Calculated properties

crystal, symmetry, theory, remark, result, measured
monoclinic NiP2, C2/c, DFT-HSE06, -, volume 14.7 A^3/atom, volume 14.50 Å³/atom (diffraction)
Cu2MgO3, Pmmn, r²SCAN+U+rVV10, -, volume 9.8 A^3/atom, volume 9.94 Å³/atom (diffraction)
Fe4AlSi3, R3, DFT-r2SCAN, -, bulk modulus B_0 179 GPa, -
CdHfO3, Pnma, the Wannier-Mott model (on r²SCAN's masses and permittivity), by the Wannier-Mott model, calculated exciton binding energy E_b accounted for in the optical band gap 0.17 eV, -
TaCo2B2, I4/mmm, DFT-r2SCAN, -, formation energy -0.50 eV atom⁻¹, -
MnGe2Se4, Pnma, r²SCAN+rVV10, -, theoretical density 4.94 g/cm³; E_compound − E_competing phases 38 meV/atom; cohesive energy (E_coh) 3.62 eV atom⁻¹, -
(211)-oriented Cs3SbS3 surface, P213, r²SCAN+rVV10, -, surface energy per unit area 0.30 J m-2, -
MgCdSeS, P3m1, r²SCAN+rVV10, -, formation energy -1.15 eV atom⁻¹, -
beta-dicalcium silicate, -, r²SCAN0, -, volume 12.1 A^3/atom, volume 12.33 Å³/atom (diffraction)
KNi2S2, I4/mmm, DFT-r2SCAN, -, bulk modulus B_0 49 GPa, -
ThNiGe3, P2/m, derived from the RPA on the volume (on r²SCAN's orbitals), -, thorium mass per unit volume (RPA) 4.13 g/cm³, -
FeBi2, I4/mcm, DFT-r2SCAN, -, volume 23.8 A^3/atom, -
cubic perovskite sodium magnesium fluoride, -, derived from diffusion Monte Carlo on cohesion (with LDA's fixed nodes) and from the RPA on formation and cohesion (on r²SCAN's orbitals), -, cohesive energy missed by the RPA 0.19 eV atom⁻¹, -
ScMgMo, P4/nmm, DFT-r2SCAN, -, volume 20.3 A^3/atom, -
CeHf3O8, P-1, DFT-r2SCAN, -, bulk modulus B_0 130 GPa, -
Sr3Si4P6, P21/m, DFT-r2SCAN, -, calculated E_g^dir 0.80 eV, -